Simulation summary

At the DFT (PBEsol) level, Sc3PBi2 [P-3m1, no. 164] shows a density of states within about 0.2 eV of the Fermi level of 0.318 states/eV per atom.

At the DFT (PBEsol) level, Sc3Y3C2 [C2/m, no. 12] (C2/m atomic arrangement with 61% mixed pairs) shows a density of states within about 0.2 eV of the Fermi level of 1.229 states/eV per atom, a shear modulus (Hill average) of 39.50 GPa, a Young's modulus (Hill average) of 98.28 GPa, an energy relative to the C2 order of -8.042 meV/atom, a Poisson's ratio (Hill average) of 0.244 and a longitudinal speed of sound in a polycrystal of 5.350 km/s.

At the hybrid DFT (HSE06) level, ZrB (zirconium monoboride) [Pnma, no. 62] (same cell size and shape as TiB) shows a density of states within about 0.2 eV of the Fermi level of 0.401 states/eV per atom, a shear modulus (Hill average) of 211.0 GPa, a Young's modulus (Hill average) of 534.8 GPa, a Poisson's ratio (Hill average) of 0.267, a longitudinal speed of sound in a polycrystal of 9.050 km/s and a transverse speed of sound in a polycrystal of 5.101 km/s.

According to r2SCAN+rVV10, SnNb2Te6 [C2/m, no. 12] has a density of states within about 0.2 eV of the Fermi level of 0.473 states/eV per atom.

According to SOGGA, CaAuAg3 [I4mm] (on the lattice of CaAuCd3) has a density of states within about 0.2 eV of the Fermi level of 0.404 states/eV per atom.

According to DFT (PBEsol), TiTe3Se [Ama2] has a density of states within about 0.2 eV of the Fermi level of 0.315 states/eV per atom, a shear modulus (Hill average) of 22.32 GPa, a Young's modulus (Hill average) of 55.67 GPa, a Poisson's ratio (Hill average) of 0.247, a longitudinal speed of sound in a polycrystal of 3.200 km/s and a transverse speed of sound in a polycrystal of 1.855 km/s.

At the DFT (r2SCAN) level, CdPd3 [Pm-3m, no. 221] shows a density of states within about 0.2 eV of the Fermi level of 0.932 states/eV per atom.

According to vdW-DF-C09, SnHfSc [P4/nmm, no. 129] has a density of states within about 0.2 eV of the Fermi level of 0.655 states/eV per atom.

At the HISS level, CoPd3Ni4 [I4/mmm] shows a density of states within about 0.2 eV of the Fermi level of 0.244 states/eV per atom, a spin polarisation near the Fermi level of -18.90 % and a largest spin moment on one atom of 2.032 μB.

According to DFT (PBEsol), AgAuLa [I4mm, no. 107] (same cell size and shape as HfAuAg) has a density of states within about 0.2 eV of the Fermi level of 0.422 states/eV per atom and a mean Fermi velocity of 6.736 10⁵ m/s.

According to WC, NiPt [Amm2] (+1% uniaxial strain along [001]) has a density of states within about 0.2 eV of the Fermi level of 1.701 states/eV per atom, a spin polarisation near the Fermi level of -68.37 % and a largest spin moment on one atom of 0.827 μB. As measured, unstrained Ni0.5Pt0.5 (alloy, Fm-3m) has an ordered moment of 0.28 μB (for Ni, magnetic diffuse neutron scattering).

At the DFT (r2SCAN) level, NiTa2VSi4 [Pmm2, no. 25] (pressurized to 3 GPa) shows a density of states within about 0.2 eV of the Fermi level of 0.355 states/eV per atom.

At the mBEEF level, PtLuC2 [P4/nmm, no. 129] shows a density of states within about 0.2 eV of the Fermi level of 0.240 states/eV per atom.

According to DFT (PBEsol), NiHfSr2O6 [P4/mmm, no. 123] ((110)-plane biaxial strain: -0.75%) (remark: doubtful: the average over energy may be far from the value at the Fermi level itself, and can even change the other way) has a density of states within about 0.2 eV of the Fermi level of 0.864 states/eV per atom.

At the HLE17 level, Fe3Ge [Fm-3m, no. 225] shows a density of states within about 0.2 eV of the Fermi level of 0.895 states/eV per atom, a mean Fermi velocity of 3.139 10⁵ m/s, a spin polarisation near the Fermi level of -62.59 % and a largest spin moment on one atom of 2.612 μB. Experiment gives Fe3Ge (Pm-3m) an ordered moment of 2.2 μB (for Fe, magnetization and Mossbauer spectroscopy).

At the LDA+SOC level, InTi5 [Cmmm, no. 65] shows a density of states within about 0.2 eV of the Fermi level of 1.362 states/eV per atom.